Computed values

Formula; Symmetry; Case; Functional; Remark; Ionization energy [eV]; experimental value
GaIn4P4Sb; No. 44; (010) surface, 8.4 Å film; DFT (r2SCAN); -; 4.77; -
ZrSe2; P63mc; sheet, 3 layers; DFT-LDA; doubtful; 5.66; ZrSe2 (P-3m1): ionisation energy 6.12 eV (single crystal, (001) face, photoemission)
ZnGePAs; No. 9; (010) surface, 3.9 Å film; DFT (PBEsol); -; 5.49; -
V3PO7; -; (11-20) film, about 8 Å thick (on the ordered crystal's own axes), with Ti for the outermost V; HISS; -; 7.66; -
niobium nitride NbN; No. 109; (110) surface, 5.1 Å film; DFT (PBEsol); -; 3.05; -
Ge2SnF8; No. 12; free-standing 2D crystal, 1 layer; hybrid DFT (HSE06); -; 7.82; -
CsAsH2; No. 8; (010) surface, 5.9 Å film; hybrid DFT (HSE06); -; 3.84; -
cesium rubidium gold chloride CsRbAuCl; No. 160; (11-20) surface, 9.6 Å film; hybrid DFT (HSE06); -; 4.73; -
AlInAsSb; No. 31; (100) surface, 19.5 Å film; SG4; -; 4.72; -
calcium niobium nitride Ca2NbN3; No. 15; (001) surface, 10.5 Å film; DFT (PBEsol); -; 3.64; -
Al2In3PAs4; No. 44; (100) surface, 4.1 Å film; r2SCAN+D3(BJ); -; 5.47; -
La2PdO2; I4/mmm; (100) surface, 7.9 Å film; DFT-LDA; -; 3.03; -
HgCu2GeS3Te; No. 8; (010) surface, 11.9 Å film; DFT (r2SCAN); -; 5.58; -
Al3GaAs3Sb; No. 156; (11-20) surface, 4.1 Å film; DFT (r2SCAN); -; 5.76; -
magnesium cadmium zinc telluride MgCdZn3Te5; No. 8; (010) surface, 8.8 Å film; DFT (PBEsol); -; 5.34; -
Cu2CaGeSe4; No. 121; (100) surface, 15.2 Å film; HSE12s; -; 5.73; -
SnPbSSe; No. 166; (10-10) surface, 4.8 Å film; rMS-RPBEl; doubtful: a label or description may not fit the structure that was computed; 4.71; -
MgCN2; -; (11-20) thin film, about 8 Å thick, with Zn for the outermost Mg; DFT-LDA; -; 6.00; -
NaIBr2; No. 194; (11-20) surface, 11.5 Å film; DFT (PBEsol); -; 5.83; -
KLiZnO2; C2/m; (100) surface, 9.3 Å film; PBEsol+U; -; 3.20; -
barium tungsten nitride BaWN3; No. 12; (010) surface, 7.7 Å film; hybrid DFT (HSE06); -; 3.29; -
lithium radium tin selenide Li2RaSnSe4; No. 121; (100) surface, 7.1 Å film; hybrid DFT (HSE06); -; 6.55; -
silver zinc vanadium oxide AgZnVO4; No. 82; (100) surface, 12.6 Å film; hybrid DFT (HSE06); -; 7.95; -
Al3PAsSb; No. 20; (110) surface, 11.0 Å film; DFT (r2SCAN); -; 4.46; -
AgCsTeCl6; No. 149; (11-20) surface, 6.9 Å film; DFT (PBEsol); -; 6.52; -
CuF3; -; Br substituting for F in a sheet, 1 in 24; hybrid DFT (HSE06); doubtful; 10.15; -
GaIn3P3Sb; No. 38; (010) surface, 8.4 Å film; DFT (r2SCAN); -; 4.72; -
ramsdellite TiO2; Pnma; (100) surface, 9.4 Å film; DFT (PBEsol); -; 8.03; TiO2 (anatase, I41/amd): ionisation energy 7.3 eV (valence band maximum relative to vacuum)
NpSeO5; -; free-standing 2D crystal; HSEsol; -; 7.95; -
SnCd2SiP4; No. 82; (100) surface, 5.8 Å film; HISS; -; 5.24; -
HfSeH2; R-3m; sheet, 1 layer; rVV10; -; 5.71; -
strontium nickel fluoride SrNiF6; No. 166; (11-20) surface, 3.6 Å film; r2SCAN+rVV10; -; 9.05; -